DFT results

formula & symmetry & case & theory & remark & result & measured \\
\hline
BeZnGe$_{2}$As$_{4}$ & No. 121 & - & HSE & - & calculated smallest direct gap 0.748 eV; hole mass (harmonic mean over directions) 0.145 m_e & - \\
Sb3AsSe6 & P21/m & - & HISS & - & calculated smallest direct gap 0.699 eV; hole mass (harmonic mean over directions) 0.372 m_e & - \\
HgTlCl & P4/nmm & (100) surface, 6.5 Å film & HSE12 & - & calculated smallest direct gap 3.097 eV & - \\
SrSn$_{5}$Te$_{6}$(010) & No. 12 & 20.2 Å slab & HISS & - & calculated smallest direct gap 0.822 eV & - \\
Mg2SSe & I-42d & (110) surface, 6.1 Å film & HSE & - & calculated smallest direct gap 3.769 eV & - \\
lithium aluminum diselenide(010) slab & Pna2$_1$, #33 & slab thickness = 12.4 Å & HSE & - & calculated smallest direct gap 3.994 eV & bulk LiAlSe2 (Pna21): band gap 3.6 eV (powder, optical band gap) \\
HgSbAs & R3m & (11-20) surface, 5.8 Å film & HSE & doubtful & calculated smallest direct gap 0.409 eV & - \\
Cu$_{2}$GeS$_{2}$Se(010) & No. 44 & 11.2 Å slab & HISS & - & calculated smallest direct gap 1.224 eV & - \\
SrHN(110) & No. 107 & 7.9 Å slab & HLE17 & doubtful: the cell's symmetry or starting geometry may have kept it from a lower structure & calculated smallest direct gap 1.616 eV & - \\
MoTe$_{2}$ & No. 187 & - & OFR2 & - & calculated smallest direct gap 1.039 eV & MoTe2 (P63/mmc): smallest direct gap 1.06 eV (roughly, as the A exciton's energy, at an unstated temperature, by spectroscopic ellipsometry, on exfoliated multilayer flakes) \\
ordered Ba$_{0.5}$Ca$_{0.5}$As & No. 187 & - & HSE & - & calculated smallest direct gap 1.100 eV; hole mass (harmonic mean over directions) 0.644 m_e & - \\
RbNa2SbO4 & I-42m & (100) surface, 5.9 Å film & GGA-PBEsol & - & calculated smallest direct gap 2.747 eV & - \\